DFT results

CdSb2O6 (P321) / HSE06 hybrid DFT / theoretical E_g: 2.88 eV; vs measured: CdSb2O6 (P-31m): band gap = 3.48 eV (powder, diffuse reflectance)
Au5Os4Re5Hf12 (P4/mmm) / r2SCAN meta-GGA / E_f: -0.59 eV atom⁻¹
Al2MgGeP4 (I-42m) / r2SCAN meta-GGA / cell volume per atom: 21.2 Å3/atom
YRbP4O12 (P21/c) / r2SCAN meta-GGA / E_f: -2.67 eV atom⁻¹